Simulation summary

DFT (PBE) predicts that hexagonal In₂Tl (P6/mmm, hexagonal) has a DOS within ~0.2 eV of EF of 0.499 states/eV per atom and an average vF of 10.02 10⁵ m/s.
SevenNet-l3i5 (machine-learned potential) predicts that orthorhombic HfLaNO₂ (Imma, orthorhombic) has an E − E(Pmma) of -74.98 meV per atom.
DFT (PBE) predicts that tetragonal OsTiSr₂S₆ (I4/m, tetragonal) has a formation energy per atom of -1.14 eV per atom.
PET-OMat-S (machine-learned potential) predicts that tetragonal Cu₂FeWSb₂ (P4mm, tetragonal) (ε_[110] = +4.5%, uniaxial) has a strain energy of 14.58 meV per atom and an axial stress under uniaxial loading (tensile positive) of 5.992 GPa.
DFT (PBEsol) gives tetragonal PtRuCo₆C₂ (P4/mmm, tetragonal) a formation energy per atom of 0.21 eV per atom.
PET-MAD-S 1.6 (machine-learned potential) gives theta-TaN (under biaxial strain of -1.5% in the (0001) plane) a strain energy of 10.58 meV per atom and a mean in-plane normal stress in the tension-positive convention of -10.81 GPa.
DFT (PBEsol) gives cubic CdMg₃O₄ (Pm3̄m, cubic) a theoretical band-gap energy of 1.06 eV.
CHGNet 0.3.0 (machine-learned potential) predicts that tetragonal PdCo₄Fe₅ (P4/mmm, tetragonal) (under biaxial strain of -2% in the (001) plane) has a mean atomic volume of 11.7 Å^3/atom.
When GaF3 (R-3c) is measured, the volume is 11.77 Å³/atom (293 K, diffraction). DFT-LDA predicts that rhombohedral GaF₃ (R3̄c, rhombohedral) has a mean atomic volume of 10.6 Å^3/atom.
MACE-MPA-0 (machine-learned potential) gives ScTaPd2Ga2 (Pmc21) a lowest optical phonon frequency at Γ (imaginary shown as negative) of 66.77 cm^-1.
WC predicts that cubic IrRu (Pm3̄m, cubic) (at the lattice parameters of RuTa) has a DOS within ~0.2 eV of EF of 1.818 states/eV per atom, an average vF of 3.525 10⁵ m/s, a spin polarization near the Fermi level of -4.97 % and a max. atomic spin moment ms of 0.897 Bohr magnetons.
When AlMn3C (perovskite type, Pm-3m) is measured, the ordered moment is 1.25 μB (for Mn). DFT (PBEsol) gives cubic AlMn₃C (Pm3̄m, cubic) (FM state) a DOS within ~0.4 eV of EF of 0.860 states/eV per atom, a spin polarization near the Fermi level of -27.29 % and a max. atomic spin moment ms of 1.295 Bohr magnetons.
r2SCAN meta-GGA predicts that orthorhombic Ti₂HfPb₃O₉ (Cmmm, orthorhombic) (at 8 GPa) has a theoretical band-gap energy of 2.43 eV.
optB88-vdW gives tetragonal NiIrSr₂O₆ (I4/m, tetragonal) (at 4 GPa) a theoretical band-gap energy of 0.00 eV.
As measured, MoWS2Se2 (alloy, P63/mmc) has an optical gap of 1.74 eV (nanostructure, UV-Vis absorbance). PBE+D3(BJ) predicts that hexagonal MoWS₂Se₂ (P6̄m2, hexagonal) (under biaxial strain of +2% in the (0001) plane) has a theoretical band-gap energy of 0.23 eV.
DFT (PBEsol) predicts that cubic Ag₂SeBr₆ (Fm3̄m, cubic) (remark: without LO-TO splitting) has a highest Γ-point phonon frequency of 237 cm^-1.
DFT (PBEsol) predicts that KLaZr2O6 (P4/mmm) has a theoretical minimum direct energy gap of 3.147 eV.
SCAN gives layered perovskite MoSr₂O₄ (I4/mmm, tetragonal) a DOS within ~0.2 eV of EF of 0.330 states/eV per atom.
DFT (PBEsol) predicts that monoclinic NiCo₇Ta₄ (C2/m, monoclinic) has a mean atomic volume of 12.2 Å^3/atom.
PBE+U gives trigonal VSrLiF₆ (P3̄1c, trigonal) a net magnetic moment μ of 0.22 Bohr magnetons per atom.
r2SCAN meta-GGA predicts that hexagonal Ni₈SiGe₃ (P6̄m2, hexagonal) (at 12 GPa) has a mean atomic volume of 10.7 Å^3/atom.
PET-OMAD-S (machine-learned potential) predicts that monoclinic Zr₃Hf₃N₄ (C2/m, monoclinic) (ε_[001] = -3%, uniaxial) has a mean atomic volume of 13.7 Å^3/atom.
In experiments on InSb (P63mc), a = 4.571, c = 7.522 Å (nanostructure, X-ray diffraction). In experiments on InSb (cubic, F-43m), the density is 5.775 g/cm³ (300 K). DFT (PBE) gives wurtzite InSb a unit-cell parameter a of 4.681 Å, a unit-cell edge length c of 7.699 Å, a theoretical density of 5.378 g/cm^3 and an average nearest-neighbor distance ⟨dNN⟩ of 2.871 Å.
DFT (PBEsol) gives a sheet of BP an ionization potential (IP) of 5.17 eV.
DFT (PBE) gives orthorhombic NiFeB₂ (Pmc2₁, orthorhombic) (ε_[100] = -2.25%, uniaxial) a unit-cell parameter a of 2.983 Å, a b-axis length of 3.957 Å, a unit-cell edge length c of 5.321 Å, a theoretical density of 7.199 g/cm^3, an average nearest-neighbor distance ⟨dNN⟩ of 1.953 Å and a shortest bond length from Ni to its first coordination sphere of 2.107 Å.
HSE06@PBE predicts that a free-standing 2D crystal of Al₄Se₃S has a theoretical band-gap energy of 2.70 eV.
DFT (PBE) gives Ga3AlN4 (Pm) a mean atomic volume of 11.5 Å^3/atom.
As measured, Al0.5In0.5N (alloy, wurtzite, P63mc) has an optical gap of 2.56 eV (film, sputtered on sapphire, degenerate n-type 10^20-10^21 cm-3, Burstein-Moss shifted). revTPSS gives rhombohedral AlInN₂ (R3m, rhombohedral) (+1.6% [0001] uniaxial strain, lateral dimensions fixed) a theoretical minimum direct energy gap of 0.231 eV.
DFT (PBE) gives Li4Ti2SiGeO10 (P-4m2) a mean atomic volume of 10.8 Å^3/atom.
PET-OMat-S (machine-learned potential) predicts that Cr3Si-type AlMo₃ has a formation energy per atom of -0.21 eV per atom.
DFT (PBEsol) gives HgZnSe2 (P63mc) a unit-cell parameter a of 4.152 Å, a unit-cell edge length c of 13.70 Å, a theoretical density of 6.883 g/cm^3 and an average nearest-neighbor distance ⟨dNN⟩ of 2.499 Å.
PET-OMat-S (machine-learned potential) predicts that rhombohedral Fe₃PdCo₃ (R3, rhombohedral) has a K0 of 156 GPa.